First-principles data

- WNb2CN2 (Immm): LDA volume per atom 10.4 A^3/atom
- CsCl-type LiAg (No. 221): SevenNet-0 (machine-learned potential) formation energy per atom -0.22 eV per atom
- K2LiVS4 (No. 70), -1% equibiaxial strain in (001): LDA volume per atom 22.8 A^3/atom
- W2V2SeTe7 (P3m1): rev-vdW-DF2 formation energy per atom -0.22 eV per atom
- KLaSn2O6 (No. 123), +2% equibiaxial strain in (110): HSE03 calculated electronic band gap 2.04 eV
- ordered Ba0.5Ca0.5SnO3 (No. 121): MACE-MPA-0+D3(BJ) (machine-learned potential) volume per atom 13.6 A^3/atom
- GeSi2O6 (C222), +1.2% biaxial strain in the (001) plane: PBEsol first-shell Si bond distance (max.) 1.622 Å, ε_zz (z normal to the (001) plane) -1.519 %
- BaCuSnO4 (I4mm): PBE+D3 (remark: doubtful) average DOS within approximately ±0.2 eV of the Fermi level 0.147 states/eV per atom
- ordered Hf0.6Zr0.4S0.6Se1.4 (No. 156), +0.75% equibiaxial strain in (0001): HSE06@PBE calculated electronic band gap 1.19 eV
- sodium lanthanum titanate (No. 121): PBEsol (remark: doubtful) direction-averaged hole mass m_h (harmonic mean) 1.939 m_e
- β-AgMgSb (No. 129): LDA average DOS within approximately ±0.2 eV of the Fermi level 0.329 states/eV per atom, Hill-averaged shear modulus G_H 15.88 GPa, VRH Young's modulus 44.10 GPa, elastic tensor component C11 96.03 GPa, elastic tensor component C12 37.27 GPa, elastic tensor component C13 54.94 GPa; vs observed: AgMgSb (I-4c2): Young's modulus = 55 GPa (polycrystal, nanostructure, indentation)
- PdFe2 (No. 15): MACE-MPA-0 (machine-learned potential) volume per atom 13.4 A^3/atom
- VOBr, sheet, +1.5% biaxial strain in its plane: BLYP work function φ 4.96 eV
- Cs2PdI2F4 (No. 12): PBE (remark: doubtful) electron effective mass 0.20 m_e
- Ge (P43212), +2.4% uniaxial strain along [110], other dimensions held: PBE strain energy 4.269 meV per atom, uniaxial stress (tension positive) 2.605 GPa
- Pb3NbZr2O9 (No. 65), at 12 GPa: r2SCAN (remark: doubtful) average DOS within approximately ±0.4 eV of the Fermi level 0.246 states/eV per atom
- lead metaantimonate (No. 166): MACE-MPA-0 (machine-learned potential) Hill-averaged shear modulus G_H 60.60 GPa, VRH Young's modulus 151.8 GPa, Poisson's ratio ν_H in the Hill approximation 0.252, polycrystalline longitudinal sound velocity 4.957 km s⁻¹, polycrystalline transverse sound velocity 2.853 km s⁻¹, elastic Debye temperature θ_D 395.7 K
- Sb6Se2Te7 (C2/m): HSE06 calculated minimum vertical band gap 0.441 eV
- scandium niobate (No. 65), +2.25% shear deformation between [001] and [100]: CHGNet 0.3.0+D3(BJ) (machine-learned potential) strain energy 1.636 meV per atom, shear stress component 1.898 GPa
- TlBiCl4 (No. 65): GLLB-SC direction-averaged hole mass m_h (harmonic mean) 0.680 m_e
- Ge7C5 (No. 146): LDA electron effective mass 0.33 m_e
- Cd3Zn3SSe5 (No. 156): PET-OMAD-S (machine-learned potential) Hill-averaged shear modulus G_H 19.80 GPa, VRH Young's modulus 53.25 GPa, elastic tensor component C11 82.04 GPa, elastic tensor component C12 44.94 GPa, elastic tensor component C13 39.00 GPa, elastic tensor component C33 105.9 GPa
- Sn3SSe5 (No. 156): PBE+D3(BJ) direction-averaged hole mass m_h (harmonic mean) 0.576 m_e
- CaHfAg2Sn4 (P4/mmm), -1% uniaxial strain along [110]: r2SCAN average DOS within approximately ±0.2 eV of the Fermi level 0.380 states/eV per atom